{"formula": "EuAgTeF", "sg": "P4/nmm, #129", "case": "in the EuAgSeF lattice", "xc": "DFT-PBEsol", "magnetization M [μB/atom]": 1.75}
{"formula": "VSnS2Se2", "sg": "P-3m1, #164", "xc": "DFT (LDA)", "magnetization M [μB/atom]": 0.11}
{"formula": "Fe2Si", "sg": "P-3m1, #164", "xc": "HSE12s", "remark": "doubtful: the cells may be in different spin or electronic states, so their differences needn't come from the stated change", "magnetization M [μB/atom]": 1.86}
{"formula": "MoCl3", "sg": "R-3c, #167", "xc": "DFT-r2SCAN", "remark": "not the ground state; doubtful: two programs disagree under PBEsol", "magnetization M [μB/atom]": 0.75}
{"formula": "BaCo2F6", "sg": "P-31m, #162", "xc": "DFT-HSE06", "magnetization M [μB/atom]": 0.67}
{"formula": "CoPdCu2N", "sg": "P4/mmm, #123", "xc": "DFT-PBEsol", "magnetization M [μB/atom]": 0.28}
{"formula": "TiNiIrSn", "sg": "I-4m2, #119", "case": "in the TiIrRhSn lattice", "xc": "DFT (LDA)", "magnetization M [μB/atom]": 0.00}
{"formula": "PtNi2", "sg": "Cmcm, #63", "xc": "DFT-PBEsol", "magnetization M [μB/atom]": 0.58}
{"formula": "Heusler FeCo2Ge", "sg": "Fm-3m", "xc": "WC", "magnetization M [μB/atom]": 1.36, "expt.": "saturation moment per atom 1.48 μB (Heusler)"}
{"formula": "FePd3", "sg": "R-3m, #166", "xc": "vdW-DF-cx", "magnetization M [μB/atom]": 1.05, "expt.": "FePd3 (Pm-3m): saturation moment per atom 1.09 μB (experimental moment per formula unit)"}
{"formula": "Ba2OsBiO6", "sg": "R-3, #148", "case": "pressurized to 6 GPa", "xc": "DFT-r2SCAN", "remark": "not the ground state", "magnetization M [μB/atom]": 0.30}
{"formula": "Fe2Rh6Al3Ga", "sg": "I4mm, #107", "xc": "DFT-HSE06", "magnetization M [μB/atom]": 0.76}
{"formula": "CsCl-type TiCu", "case": "in the TiRu lattice", "xc": "optB86b-vdW", "magnetization M [μB/atom]": 0.44}
{"formula": "Sc2IrCo", "sg": "Fm-3m, #225", "xc": "vdW-DF-cx", "magnetization M [μB/atom]": 0.05}
{"formula": "Cs2MoOF5", "sg": "I4mm, #107", "xc": "DFT-PBEsol", "magnetization M [μB/atom]": 0.11}
{"formula": "MnAgZnIn", "sg": "P4mm", "xc": "DFT-HSE06", "remark": "doubtful: it relaxed to a cell whose proportions differ from the given one's by over 8%", "magnetization M [μB/atom]": 0.98}